Computed values

* alpha-Cu₂As₂O₇ (110): DFT-r2SCAN surface energy γ 0.54 J m-2
* Ta2Ga (I4/mcm), (111) surface: DFT-r2SCAN surface energy γ 2.60 J m-2
* K₂Nb₃Cl₉ (C2/m, no. 12), interstitial H: r²SCAN+rVV10, against HSE06's band edges deepest defect energy level (above the VBM or below the CBM, whichever is closer) 0.53 eV, donor depth below E_c 1.00 eV, formation energy of H_i⁺ at the VBM 0.07 eV
* HgSnSbP (Cc, no. 9): r²SCAN+rVV10 volume 29.3 Å3/atom
* Sr2PdIn6 (P-3m1): DFT-r2SCAN density 6.80 g cm⁻³, formation energy ΔE_cp relative to the most competing phases 76 meV per atom, E_coh 2.95 eV atom⁻¹, density of states at the Fermi level 0.50 per eV per atom
* Fe4Ga (I4/m): DFT-r2SCAN largest site-resolved magnetic moment 2.74 μ_B, saturation magnetisation μ_0M_s 1.99 T, magnitude of the spin polarization at the Fermi level 48 %, energy by which FM order is favored over the best competing order 176 meV per magnetic atom
* HfZr2Se6 (P-3m1): DD-r²SCANH with spin-orbit coupling calculated energy band gap 1.10 eV
* Y3Sb2Se (Immm): r²SCAN+rVV10 calculated energy band gap 0.00 eV
* Sr₂AuGe₂ (C2/m, no. 12): DFT (LDA) volume 24.5 Å3/atom
* Mg₃Al₂Si₃O₁₂ (Ia-3d, no. 230): DFT-r2SCAN volume 9.4 Å3/atom; vs experiment: volume 9.40 Å³/atom (diffraction)
* Ag2(NO3)I (P212121): the study of doping limits (r²SCAN, against HSE06's band edges) n-type doping limit below the CBM 1.55 eV, p-type pinning energy relative to the VBM 0.48 eV
* Mg₁₆TiSn₇Ge₈P₃₂ (110) (I-4, no. 82): DFT-r2SCAN surface energy γ 0.81 J m-2